Simulation summary

L12 PtFe3, (111)-oriented surface, film thickness 6.5 Å | vdW-DF-cx | work function 4.7 eV
GeSb2Se4 [R3m], ultrathin sheet, 2 ML | rev-vdW-DF2 (remark: doubtful) | work function 4.7 eV
GeBi2I2 [R-3m], ultrathin sheet, 2 ML | DFT (LDA) | work function 5.0 eV
PdPtGe2 [Pmc21], (010)-oriented surface, film thickness 18.4 Å | DFT-PBEsol | work function 4.8 eV
NiRuGe4 [R-3m], (11-20)-oriented surface, film thickness 8.1 Å | DFT-r2SCAN | work function 4.6 eV
PtCu4 [R-3m], (10-11) surface, 4.5 Å film | DFT (LDA) | work function 5.1 eV
AlGaO3 [R3m], ultrathin sheet, 2 ML | r²SCAN+D3(BJ) (remark: doubtful) | work function 8.8 eV
NiRuSi4 [P4/mmm], (101)-oriented surface, film thickness 12.7 Å | DFT-PBE | work function 5.1 eV
orthorhombic nickel monosilicide [Pnma], (100)-oriented surface, film thickness 10.2 Å | DFT-PBEsol | work function 4.9 eV [experiment: NiSi (Pnma): work function 4.82 eV]
PtPdSi2 [Pmc21], (010) surface, 18.3 Å film | vdW-DF | work function 4.6 eV
AgAu [R-3m], (10-10)-oriented surface, film thickness 5.9 Å | revPBE | work function 4.6 eV
MnPTe3, ultrathin sheet | DFT-PBE | work function 4.5 eV
Cu3Ti-type SnCu3, (100)-oriented surface, film thickness 4.3 Å | DFT-PBEsol | work function 4.7 eV
CuO [P42/mmc], (101) surface, 7.6 Å film | DFT-PBEsol | work function 5.4 eV [experiment: CuO (C2/c): work function 5.34 eV (photoelectric threshold of semiconductor, surface possibly not fully clean)]
α-molybdenum digermanide, (001)-oriented surface, film thickness 8.5 Å | DFT-PBE | work function 3.8 eV
Co2NiSi6 [P-3m1], (10-10) surface, 6.5 Å film | DFT-PBE | work function 4.8 eV
AlBeB, film, in (110) orientation,, around 9 angstroms thick, outermost aluminum swapped out for magnesium | PBEsol+D3 | work function 3.9 eV
PdTeSe [C2/m], (010) surface, 4.0 Å film | DFT-PBE | work function 4.4 eV
Ti3N2 [R-3c], (0001)-oriented surface, film thickness 4.8 Å | DFT-PBEsol | work function 4.6 eV
Sb4S3Te3, Sn substituting for Sb (site 2 of 2) in a sheet, 1 in 8 | DFT-PBE (remark: doubtful) | work function 5.1 eV
ordered PtGe0.5Si0.5 [Pmc21], (010)-oriented surface, film thickness 12.0 Å | DFT-PBEsol | work function 4.7 eV
AlCuTa2 [Pmmm], (110)-oriented surface, film thickness 9.3 Å | DFT-PBE | work function 4.6 eV
Al2Ru [P-3m1], (10-10)-oriented surface, film thickness 4.9 Å | DFT-PBE | work function 4.4 eV
hexagonal graphite (carbon), ultrathin sheet, 2 ML | DFT-HSE06 (remark: doubtful) | work function 4.3 eV [experiment: C (graphene monolayer, P63/mmc): work function 4.47 eV (monolayer, UPS)]
W2Mo [Fmmm], (001) surface, 20.0 Å film | DFT (LDA) | work function 4.8 eV
δ-tungsten mononitride, (11-20)-oriented surface, film thickness 7.1 Å | DFT-PBEsol | work function 4.6 eV [experiment: WN (phase not stated): work function 5 eV]
tetragonal diiron arsenide [P4/nmm], (100)-oriented surface, film thickness 3.7 Å | DFT-PBE | work function 4.5 eV
ordered Sn0.5Ge0.5 [P-6m2], (0001)-oriented surface, H-terminated 7.0 Å slab | DFT (LDA) | work function 4.5 eV
TiS [P-6m2], (11-20) surface, 8.1 Å film | DFT-r2SCAN | work function 3.6 eV